Calculated properties

Ga<sub>2</sub>Pb in P-3m1 by DFT-LDA → mean atomic volume 23 Å³ per atom
Cd3ZnSSe3 in Cm, +2% biaxial strain in the (001) plane by DFT (PBEsol) → mean atomic volume 26 Å³ per atom
GaAlB<sub>2</sub>N<sub>4</sub> in P3m1 by DFT (PBEsol) → mean atomic volume 8 Å³ per atom
Pb3SnO4 in Pm, -2% biaxial strain in the (001) plane by rev-vdW-DF2 → mean atomic volume 19 Å³ per atom
TaMo2 in Fmmm by DFT (PBE) → mean atomic volume 17 Å³ per atom
Al2GaInS5O in P1, under biaxial strain of +1.5% in the (001) plane by SevenNet-l3i5 (machine-learned potential) → mean atomic volume 20 Å³ per atom
Al<sub>2</sub>B<sub>4</sub>N<sub>3</sub>P<sub>3</sub> in Cm, -1% isotropic strain within the (001) plane by PBE+D3(BJ) → mean atomic volume 13 Å³ per atom
Ga<sub>3</sub>AlN<sub>4</sub> in Pm, [010] axis strained uniaxially by +2.4% by PET-OMAD-S+D3(BJ) (machine-learned potential) → mean atomic volume 11 Å³ per atom
Ta<sub>2</sub>NbW<sub>2</sub>C<sub>5</sub> in R-3m, pressure: 5 GPa by DFT (PBE) → mean atomic volume 11 Å³ per atom
W<sub>2</sub>Re<sub>2</sub>Se<sub>7</sub>Te in Pm, [100] axis strained uniaxially by +3% by PBE+D3(BJ) → mean atomic volume 21 Å³ per atom
Pb<sub>3</sub>TiZr<sub>2</sub>O<sub>9</sub> in Cmmm, pressure: 12 GPa by DFT (PBEsol) → mean atomic volume 13 Å³ per atom
spinel FeNi<sub>2</sub>S<sub>4</sub> by DFT-LDA → mean atomic volume 14 Å³ per atom [experiment: volume = 15.14 Å³/atom (diffraction)]
NbTiMoN3 in Amm2, +0.8% biaxial strain in the (001) plane by DFT (PBEsol) → mean atomic volume 10 Å³ per atom
Li<sub>2</sub>Au<sub>3</sub>Cl<sub>6</sub> in C2/m, pressure: 1.5 GPa by MACE-MPA-0 (machine-learned potential) → mean atomic volume 23 Å³ per atom
Mg3ZnS4 in Pm-3m by DFT (PBEsol) → mean atomic volume 17 Å³ per atom
Sc<sub>2</sub>V<sub>2</sub>PtCu in P4/mmm, pressure: 8 GPa by PET-OMAD-S (machine-learned potential) → mean atomic volume 15 Å³ per atom